Simulation summary

compound	symmetry	system	lab value	method	remark	ΔEf [eV per atom]
2H-zinc(II) sulfide	-	-	ZnS (F-43m): formation enthalpy -205.98 kJ/mol (298 K, more stable of two crystalline forms)	DFT (LDA)	doubtful: it includes the strain energy of another functional's geometry	-0.9
Hf₂ZrSnO₈	I-42m	-	-	DFT-PBE	-	-3.0
Bi5SbTe2Se7	-	sheet	-	DFT-PBEsol	-	-0.3
LaYTa2O8	P2	-	-	DFT-PBE	-	-3.3
YNb6Sn6	P6/mmm	-	-	DFT-PBE	-	-0.3
Ga₆Te₄SeS	-	2D sheet	-	PET-MAD-S 1.6 (machine-learned potential)	-	-0.5
TaWCo4	P-6m2	-	-	PET-OMat-S (machine-learned potential)	-	-0.1
HfZr₂TaS₈	P3m1	-	-	PBE+D3(BJ)	-	-1.5
W₄Te₃Se₅	-	2D sheet	-	DFT-PBEsol	-	-0.4
Tl₂Ga₂SeTe₃	Pma2	-	-	DFT-r2SCAN	doubtful: it includes the strain energy of another functional's geometry	-0.5
Pb₂SSe	R-3m	-	-	DFT-PBE	-	-0.6
CoZnTe₂	R3m	-	-	DFT-PBE	doubtful: it includes the strain energy of another functional's geometry	-0.1
scheelite-type lutetium vanadate	-	-	-	DFT-PBE	doubtful: it includes the strain energy of another functional's geometry	-2.9
NiPd₃Ge₂Si₂	Pm	-	-	PET-OMat-S (machine-learned potential)	-	-0.4
NaYF4	R-3m	-	NaYF4 (alloy, P-6): formation enthalpy -2311 kJ/mol (298 K, oxide melt solution calorimetry)	vdW-DF	-	-3.9
Ga₂AlNP₂	Imm2	-	-	DFT-r2SCAN	doubtful: it includes the strain energy of another functional's geometry	-0.5